1. Ta6GeSi [Pm-3], -1% biaxial strain in the (110) plane: DFT (PBEsol) cell volume per atom 16.3 Å3/atom
2. trigonal WSSe [P3m1, no. 156]: SCAN theoretical band-gap energy 0.56 eV; vs experiment: WSSe (P3m1): optical gap = 1.89 eV (film, 1 layer, 4 K, reflectance contrast and photoluminescence)
3. In5Al3N4P4 [P3m1], +2% biaxial strain in the (0001) plane: DFT (PBE) theoretical band-gap energy 0.00 eV
4. Fe3NiP4 [Pm], +3% uniaxial strain along [100]: DFT (PBE) density of electronic states g(E) within roughly 0.2 eV on either side of the Fermi level 0.461 states/eV per atom
5. trigonal In₃GaSe₃S [P3m1, no. 156], -1% biaxial strain in the (0001) plane: GLLB-SC directionally averaged hole effective mass (harmonic mean) 0.273 m₀
6. WTiRh3Al7 [P312]: DFT (PBE) mass density 6.664 g/cm³, average nearest-neighbor distance ⟨d_NN⟩ 2.667 Å, a-axis length 4.929 Å, cell parameter along the c axis 8.637 Å, average Ti-site bond length (12 nearest neighbors) 2.816 Å
7. hexagonal MnZn₃ [P6₃/mmc, no. 194]: DFT (PBE) net magnetic moment μ 0.79 μB per atom
8. CsCl-type LaAg: r2SCAN meta-GGA compression modulus 55 GPa; vs experiment: bulk modulus = 48.9 GPa (270 K, from measured elastic constants)
9. 8H-ZnS [P63mc], -4.5% biaxial strain in the (0001) plane, other dimensions held: GLLB-SC theoretical E_g^dir 4.040 eV; vs experiment: unstrained ZnS (8H, P63mc): band gap = 3.83 eV
10. Nb2Se5 [Pmm2]: DFT (PBEsol) mass density 5.396 g/cm³, average nearest-neighbor distance ⟨d_NN⟩ 2.455 Å, a-axis length 4.862 Å, unit-cell edge length b 9.288 Å, cell parameter along the c axis 7.915 Å, first-shell ⟨d⟩ at the Se site 2.513 Å
11. LiPt [P-6m2]: DFT (PBEsol) density of electronic states g(E) within roughly 0.2 eV on either side of the Fermi level 0.301 states/eV per atom, average Fermi velocity 8.601 10⁵ m/s, Drude plasma energy ħω_p averaged over directions 6.870 eV, unscreened plasma energy in the basal plane 8.068 eV, intraband plasma frequency ω_p (E ∥ c) 3.382 eV, direction-averaged resistivity scaling figure of merit (ρ_0λ) 9.692 10⁻¹⁶ Ω m²
12. hexagonal niobium(IV) sulfide [P6₃/mmc, no. 194]: DFT-LDA enthalpy of formation -1.27 eV/atom; vs experiment: NbS2 (phase not stated): formation enthalpy = -356 kJ/mol (298.15 K)
13. monoclinic Zn₂GeSiN₄ [Pc, no. 7]: PBE+D3(BJ) (remark: doubtful: it includes the strain energy of another functional's geometry) enthalpy of formation -0.59 eV/atom
14. hexagonal B₂NP [P6̄m2, no. 187]: rev-vdW-DF2 (remark: without LO-TO splitting) highest optical phonon frequency at Γ 1338 cm-1
15. tetragonal PbZn₂PAs [P4mm, no. 99]: PET-OMat-S (machine-learned potential) frequency of the lowest Γ-point optical mode (negative values denote imaginary frequencies) 37.96 cm-1
16. monoclinic rubidium bichromate [C2/c, no. 15], +3% uniaxial strain along [010], other dimensions held: DFT-LDA (remark: doubtful) CBM effective mass 6.12 m₀